1. orthorhombic SrSc₂Se₄ [Cmcm, orthorhombic]: HSE06 calculated least direct gap 1.85 eV
2. cubic K₃WP₃ [P2₁3, cubic]: HSE06 calculated least direct gap 0.73 eV
3. orthorhombic CsBeBN₂ [Fmmm, orthorhombic]: HSE06 calculated least direct gap 3.23 eV
4. Sr2BiInO6 [R-3]: HSE06 calculated least direct gap 2.06 eV
5. triclinic YBi₄O₄Cl₇ [P1̄, triclinic]: HSE06+D3 calculated least direct gap 4.36 eV, density 6.17 g/cm³, energy above competing phases 27 meV/atom
6. tetragonal CaCuN [P4₂/mmc, tetragonal]: HSE06 calculated least direct gap 1.42 eV
7. tetragonal SrSm₄S₅F₅ [I4/mmm, tetragonal]: r2SCAN (remark: 4f levels left out) calculated least direct gap 1.75 eV
8. trigonal LiOH [P3̄m1, trigonal]: HSE06 calculated least direct gap 5.87 eV
9. orthorhombic Ca₃Sb₂ [Pnma, orthorhombic]: HSE06 calculated least direct gap 1.42 eV
10. tetragonal BaLa₂Se₄ [I4̄2d, tetragonal]: HSE06 calculated least direct gap 2.62 eV
11. tetragonal CuAlTe₂ [I4̄2d, tetragonal]: HSE06 calculated least direct gap 2.20 eV [measured: band gap = 2.06 eV]
12. BiCl3 [R-3]: HSE06+D3 calculated least direct gap 4.13 eV, density 4.32 g/cm³, energy above competing phases 25 meV/atom [measured: BiCl3 (phase not stated): density = 4.7 g/cm³ (298 K)]
13. orthorhombic MgZnSe₂ [Pna2₁, orthorhombic]: HSE06 calculated least direct gap 3.13 eV
14. luzonite Ga₃AlAs₄ [P4̄3m, cubic]: HSE06 calculated least direct gap 1.74 eV [measured: Ga0.75Al0.25As (alloy, F-43m): band gap = 1.81 eV (film, 300 K, direct, reflectivity)]
15. Tl2TeCl6 [Fm-3m]: HSE06 calculated least direct gap 3.36 eV
16. K3BiS3 [P213]: HSE06 calculated least direct gap 3.41 eV